Calculations on RhBO3 (R-3c) with r²SCAN+rVV10 yield a ΔE_f of -1.80 eV atom⁻¹.

Calculations on Ru3ZnP2 (P-4m2) with r²SCAN yield a net spin moment of 0.00 Bohr magnetons per atom.

Calculations on tetragonal FeV2O4 with HSE06 yield a Heyd–Scuseria–Ernzerhof (HSE06) energy gap E_g of 1.53 eV.

With PBE linear response, mean field, we obtain for Fe2RhSi (F-43m) (transition: Curie) a mean-field Curie temperature from linear-response theory of 1322 K.

Calculations on CsH4IF4 (I-4m2) with PBE yield a net spin moment of 0.00 Bohr magnetons per atom.

Calculations on Sc3W15Au2 (P4/mmm) with PBE yield an atomic volume of 17.0 Å³/atom.

With r²SCAN+U, we obtain for Ra3BaCo4O12 (P-6m2) (remark: the magnetic order is undecided) a net spin moment of 0.00 Bohr magnetons per atom.

Calculations on CuRhSe2 (R3m) with r²SCAN yield a modulus of rigidity (G) of 37 GPa and an elastic modulus of 98 GPa.

Calculations on Ga2SO2(SO4)2F2 (P1) with r²SCAN+rVV10 yield a modulus of rigidity (G) of 19.9 GPa and an elastic modulus of 50.1 GPa.

With PBE, we obtain for HfPtGa (P63/mmc) a mass per unit volume of 14.27 g cm⁻³, an E_hull (compound itself excluded from the hull) of 94 meV/atom, an atomization energy per atom of 5.71 eV atom⁻¹ and a DOS at E_F of 0.56 per eV per atom.

Calculations on half-Heusler MgPtSn with r²SCAN yield a modulus of rigidity (G) of 36 GPa and an elastic modulus of 96 GPa.

Calculations on Ba(SCN)Cl (P21/m) with HSE06 yield a calculated band-gap energy of 5.25 eV.

With r²SCAN+rVV10, we obtain for NbMo3Mn3 (P-6m2) a net spin moment of 0.00 Bohr magnetons per atom.

With r²SCAN+U, we obtain for Zn2MnO3 (P31m) a calculated band-gap energy of 0.88 eV.

With r²SCAN+rVV10, we obtain for NbIBr3 (Cm) a calculated band-gap energy of 0.49 eV.

With r²SCAN+rVV10, we obtain for MgAl2H8 (P2) a mass per unit volume of 1.44 g cm⁻³, an E_hull (compound itself excluded from the hull) of 41 meV/atom and an atomization energy per atom of 2.64 eV atom⁻¹. When MgAl2H8 (P-3m1) is measured, the density is 1.1 g/cm³.

With r²SCAN, we obtain for Ca6Ni8Zn15 (Fm-3m) a maximum magnetic moment on an individual atom of 0.08 Bohr magnetons, a magnetic polarization J of 0.03 T, an abs((N_↑ − N_↓)/(N_↑ + N_↓)) at E_F of 5 % and a lowest energy among non-FM spin configurations, referenced to FM of 9 meV per magnetic atom.

With r²SCAN, we obtain for YMnNi (Imma) a mass per unit volume of 6.58 g cm⁻³, an E_hull (compound itself excluded from the hull) of 28 meV/atom, an atomization energy per atom of 4.23 eV atom⁻¹ and a DOS at E_F of 0.55 per eV per atom.

With r²SCAN+U, we obtain for VWO4 (C2/m) an atomic volume of 10.7 Å³/atom.

With r²SCAN+rVV10, we obtain for Hf3TeSe2S3 (Cmc21) a calculated band-gap energy of 0.96 eV.

Calculations on Na4TiSe4 (P-421c) with HSEsol yield an atomic volume of 25.5 Å³/atom. Measurements on Na4TiSe4 (C2/c) find a volume of 25.60 Å³/atom (diffraction).

With r²SCAN+rVV10, we obtain for Cs2AgBiI6 (P-3m1) an atomic volume of 42.6 Å³/atom.

With r²SCAN+rVV10, we obtain for Li5Nd3C2 (P4/mmm) an atomic volume of 23.4 Å³/atom.

With DD-RSH-CAM with spin-orbit coupling, we obtain for GeCl2 (Pnma) a calculated band-gap energy of 4.66 eV.

Calculations on LuBi2O4Br (P4/mmm) with vdW-DF-cx yield a net spin moment of 0.00 Bohr magnetons per atom.

With HSE06+D3, we obtain for TlLuO2 (P-3m1) a ΔE_f of -2.49 eV atom⁻¹.

With r²SCAN, we obtain for Bi3Sb (Pmc21) a ΔE_f of 0.01 eV atom⁻¹.

Calculations on Tl3TaSe4 (I-43m) with r²SCAN with spin-orbit coupling yield a r2SCAN spin splitting at the valence band maximum of 23 meV, a Rashba parameter at the VBM (r2SCAN) of 0.50 eV Å, a fraction of the valence-band-edge spin texture along a single axis (r2SCAN) of 100 %, an overall single-axis fraction of the VBM spin texture (r2SCAN) of 33 % and a r2SCAN spin splitting at the conduction band minimum of 0.000 meV.

With HSE06, we obtain for π-DyBO3 (remark: 4f levels left out) a calculated E_g (direct) of 7.32 eV.

With r²SCAN, we obtain for Li2WO4 (I-42d) an atomic volume of 12.5 Å³/atom. Experiment gives Li2WO4 (C2/c) a volume of 10.36 Å³/atom (diffraction).

With r²SCANh, we obtain for TlBi2O4Br (Amm2) an atomic volume of 18.5 Å³/atom.

Calculations on Cs2PoCl6 (P-3m1) with r²SCAN+rVV10 yield a mass per unit volume of 4.01 g cm⁻³, an E_hull (compound itself excluded from the hull) of -87 meV/atom and an atomization energy per atom of 3.02 eV atom⁻¹. Experimentally, Cs2PoCl6 (face-centered cubic, Fm-3m) has a density of 3.82 g/cm³.